{"formula": "rhombohedral Sc-Nb-Ni-Sn compound ScNbNi2Sn2", "sg": "R3m", "xc": "r²SCAN", "remark": "without LO-TO splitting", "top optical phonon [cm⁻¹]": 262}
{"formula": "rhombohedral calcium nickel oxide CaNi4O8", "sg": "R-3m", "xc": "r²SCAN+U", "remark": "without LO-TO splitting", "top optical phonon [cm⁻¹]": 655}
{"formula": "tetragonal ZnGeAs2 (zinc germanium arsenide)", "sg": "P-4m2", "xc": "r²SCAN", "remark": "without LO-TO splitting", "top optical phonon [cm⁻¹]": 284, "measured": "ZnGeAs2 (I-42d): highest zone-centre phonon 276 cm⁻¹ (room-temperature micro-Raman)"}
{"formula": "tetragonal strontium iridium oxide Sr11Ir4O24", "sg": "I4_1/a", "xc": "r²SCAN", "remark": "without LO-TO splitting", "top optical phonon [cm⁻¹]": 740}
{"formula": "CsSr2Nb3O10", "sg": "P4/mmm", "xc": "r²SCAN", "remark": "has imaginary modes; without LO-TO splitting", "top optical phonon [cm⁻¹]": 943}
{"formula": "LiNi(SO4)F", "sg": "P-1", "xc": "r²SCAN+U", "remark": "without LO-TO splitting", "top optical phonon [cm⁻¹]": 1183}
{"formula": "cubic copper gallium oxide CuGa5O8", "sg": "F-43m", "xc": "r²SCAN", "remark": "without LO-TO splitting", "top optical phonon [cm⁻¹]": 698}
{"formula": "orthorhombic BaB2O4 (barium borate)", "sg": "Pbcn", "xc": "r²SCAN", "remark": "without LO-TO splitting", "top optical phonon [cm⁻¹]": 1561}
{"formula": "shimazakiite-4O (calcium pyroborate)", "xc": "r²SCAN", "remark": "without LO-TO splitting", "top optical phonon [cm⁻¹]": 1471}
{"formula": "Gd2IrO6", "sg": "P212121", "xc": "r²SCAN", "remark": "without LO-TO splitting", "top optical phonon [cm⁻¹]": 750}
{"formula": "tetragonal barium indium telluride BaIn2Te4", "sg": "P4/nbm", "xc": "r²SCAN+rVV10", "remark": "without LO-TO splitting", "top optical phonon [cm⁻¹]": 195}
{"formula": "K2NaCo(CN)6", "sg": "P21/c", "xc": "r²SCAN", "remark": "without LO-TO splitting", "top optical phonon [cm⁻¹]": 2213}
{"formula": "monoclinic AgZn(SO4)2", "sg": "C2/m", "xc": "r²SCAN", "remark": "has imaginary modes; without LO-TO splitting", "top optical phonon [cm⁻¹]": 1190}
{"formula": "monoclinic MnIn(BF4)F2", "sg": "C2", "xc": "r²SCAN+U", "remark": "has imaginary modes; without LO-TO splitting", "top optical phonon [cm⁻¹]": 1054}
{"formula": "perovskite potassium vanadium trifluoride", "xc": "r²SCAN+U", "remark": "without LO-TO splitting", "top optical phonon [cm⁻¹]": 479}
{"formula": "monoclinic bismuth ruthenium oxide BiRuO4", "sg": "C2/c", "xc": "r²SCAN", "remark": "without LO-TO splitting", "top optical phonon [cm⁻¹]": 748}